DFT results

| crystal | symmetry | case | functional | remark | result | lab value |
|---|---|---|---|---|---|---|
| Ba$_2$InO$_3$Br | P4/nmm | - | r2SCAN | - | bulk modulus 57 GPa | - |
| NbMoCr$_2$C$_2$ (niobium molybdenum chromium carbide) | Pm | - | PBEsol | - | density of states within about 0.2 eV of the Fermi level 0.764 states/eV per atom; shear modulus (Hill average) 143.5 GPa; Young's modulus (Hill average) 368.2 GPa; Poisson's ratio (Hill average) 0.283; longitudinal speed of sound in a polycrystal 7.806 km/s; transverse speed of sound in a polycrystal 4.296 km/s | - |
| vanadium pentoxide | P-1 | - | r2SCAN+D3(BJ) | - | volume 13 Å³ per atom | V2O5 (Pmmn): volume = 12.80 Å³/atom (292 K, diffraction) |
| purple plague (AuAl2) | Fm-3m | +1% biaxial strain in the (111) plane | BEEF-vdW | - | density of states within about 0.2 eV of the Fermi level 0.312 states/eV per atom; mean Fermi velocity 10.74 10⁵ m/s; energy relative to the unstrained cell 1.432 meV/atom; mean in-plane stress, positive in tension 1.486 GPa | - |
| K2AgF3 | P-3m1 | - | HSE06 | - | computed band gap 4.1 eV | - |
| ordered Sn$_{0.375}$Si$_{0.625}$C | P3m1 | at 0.5 GPa | LDA | - | density of states within about 0.4 eV of the Fermi level 0.186 states/eV per atom | - |
| UPtAs$_2$ (uranium platinum arsenide) | P4/nmm | - | PET-OMat-S (machine-learned potential) | - | elastic constant C44 40.48 GPa; Poisson's ratio (Hill average) 0.344 | - |
| AuAgSn$_4$ intermetallic | I-4m2 | - | SevenNet-l3i5 (machine-learned potential) | - | volume 25 Å³ per atom | - |
| NiAg intermetallic | Pmma | - | HSE06 | - | density of states within about 0.2 eV of the Fermi level 0.290 states/eV per atom; spin polarisation near the Fermi level -14.47 %; largest spin moment on one atom 0.965 μB | - |
| SrPtPb$_6$ intermetallic | P4/mmm | - | MACE-MPA-0 (machine-learned potential) | - | elastic constant C44 1.54 GPa; Poisson's ratio (Hill average) 0.422 | - |
| TiPdZn$_6$ intermetallic | C2/m | - | PET-OMAD-S (machine-learned potential) | - | lowest optical phonon at the zone centre (negative if imaginary) 78.04 cm⁻¹ | - |
| La$_5$Pb$_4$ intermetallic | C2/m | - | HSE06 | doubtful: it includes the strain energy of another functional's geometry | formation energy -0.8 eV per atom | La5Pb4 (Pnma): formation enthalpy = -621.3 kJ/mol (300 K, direct isoperibol calorimetry) |